Simulation summary

DFT (PBE) run on AlGaP2 (space group P-4m2, tetragonal) finished: cell volume per atom = 21.2 Å³/atom
PET-OMAD-S (machine-learned potential) run on InGaN2 (space group P3m1), -3% biaxial strain in the (11-20) plane finished: strain energy = 20.70 meV atom⁻¹, direction-averaged in-plane stress σ_ip (positive for tension) = -8.089 GPa
DFT (PBE) run on SSe3V2 (space group P3m1, trigonal) finished: average DOS within approximately ±0.2 eV of the Fermi level = 0.344 states/eV per atom, DOS spin polarization near E_F = -29.75 %, maximum local spin moment = 1.199 μ_B
r2SCAN+rVV10 run on Mo3S6Te2W (space group Imm2, orthorhombic), -1.5% biaxial strain in the (010) plane finished: hole conductivity effective mass (directional harmonic mean) = 1.952 m_0
DFT (LDA) run on ZnIn2TiN4 (space group P-6m2) finished: calculated E_g^dir = 0.526 eV
BLYP run on FePd (space group Pm-3m, cubic) (remark: not the ground state) finished: net spin moment = 1.72 μ_B/atom; vs experimental value: FePd (disordered fcc, Fm-3m): saturation moment per atom = 1.5 μB (298 K, atomically disordered)
DFT (r2SCAN) run on InTe (indium(II) telluride) (space group P-6m2, hexagonal), +0.75% biaxial strain in the (0001) plane finished: calculated E_g^dir = 0.473 eV; vs experimental value: unstrained InTe (I4/mcm): band gap = 0.22 eV (polycrystal, optical absorption)
PBE+D3(BJ) run on B3GaP4 (space group P-43m, cubic) finished: Poisson's ratio (Voigt–Reuss–Hill average) = 0.186, Vickers hardness (empirical model) = 16.68 GPa, longitudinal sound velocity v_l (polycrystalline) = 9.108 km/s, transverse elastic wave velocity in the polycrystal = 5.657 km/s, θ_D from the mean sound velocity = 777.9 K
DFT (r2SCAN) run on C2SiZr (space group P6_3mc, hexagonal), -2.25% uniaxial strain along [0001] finished: strain averaged over the two transverse directions = 0.607 %
PBE+D3(BJ) run on GaInS2 (space group P6_3mc, hexagonal) finished: volumetric mass density = 4.332 g/cm3, average nearest-neighbor distance ⟨d_NN⟩ = 2.445 Å, cell parameter a = 3.727 Å, lattice parameter c = 15.84 Å, average S-site bond length (3 nearest neighbors) = 2.445 Å
DFT (PBE) run on CsOSeTi (space group Pmm2, orthorhombic) finished: average DOS within approximately ±0.2 eV of the Fermi level = 0.461 states/eV per atom, average Fermi velocity = 1.804 10⁵ m/s, DOS spin polarization near E_F = 90.45 %, maximum local spin moment = 0.767 μ_B
PBE0@PBE run on BiSbSe2Te, nanosheet, +1% biaxial strain in its plane finished: ionization potential = 6.33 eV